Simulation summary

rhombohedral NiSn(BO3)2 (space group R-3); HSE06 (on a learned potential's structures, which DFT didn't relax again where its forces were small, with any size correction from that potential's own relaxations, and in HSE06's lattice); Em(V_O) along the lowest-barrier path (HSE06): 1.21 eV
monoclinic Ca3Co16AlO32 (calcium cobalt aluminum oxide) (space group C2); r²SCAN+U; bulk modulus: 115 GPa
hexagonal Ta7Ru6B8 (tantalum ruthenium boride) (space group P6/m); r2SCAN; shear modulus of elasticity: 168 GPa; elastic modulus: 427 GPa
Gd8Lu7RhO24 (space group P-1); r2SCAN (remark: the magnetic order is undecided); net spin moment: 0.00 μB/atom
monoclinic Rb2Zn3O4 (rubidium zinc oxide) (space group C2/c); r2SCAN; bulk modulus: 64 GPa
monoclinic SnV4O12 (tin vanadium oxide) (space group C2), Mn substituting for vanadium (Mn_V); the study of a defect (r²SCAN, along one configuration coordinate); full width at half height of the defect luminescence band at 300 K: 0.63 eV; Huang–Rhys parameter S of the defect center: 8.0
CaCrO3 (space group Pnma); r²SCAN+U; largest local moment: 1.63 Bohr magnetons; μ_0M_s: 0.00 T; energy advantage of parallel spin alignment over the best alternative arrangement: -16 meV per magnetic atom [experimental value: ordered moment = 1.38 μB (orthorhombic GdFeO3-type perovskite, powder, for Cr, 1.8 K, zero-field muon spin rotation)]
monoclinic Tl3BS3 (space group P21/m); r²SCAN+rVV10; net spin moment: 0.00 μB/atom
orthorhombic NaGe3P3 (space group Pmc21); HSE06; calculated minimum direct energy gap: 2.07 eV
B20 CrSi, spin-restricted; r2SCAN; E_f: -0.12 eV/atom [experimental value: CrSi (P213): formation enthalpy = -15 kcal/mol (298 K)]
Ba5In4Bi5 (space group P4nc), (001) surface; RPBE (remark: relaxed again to a volume 9% larger than its try's); N adsorption energy (RPBE): 1.60 eV
tetragonal CaNdTe2 (calcium neodymium telluride) (space group P4/nmm); r2SCAN; average surface energy of the equilibrium crystal shape: 0.37 J/m2; area fraction of the dominant facet family in the Wulff shape: 64 %; equilibrium morphology flatness: 1.134; equilibrium crystal shape (ECS) elongation: 1; sphericity Ψ of the equilibrium particle shape: 0.80; 5 nm particle formation energy: -1.691 eV/atom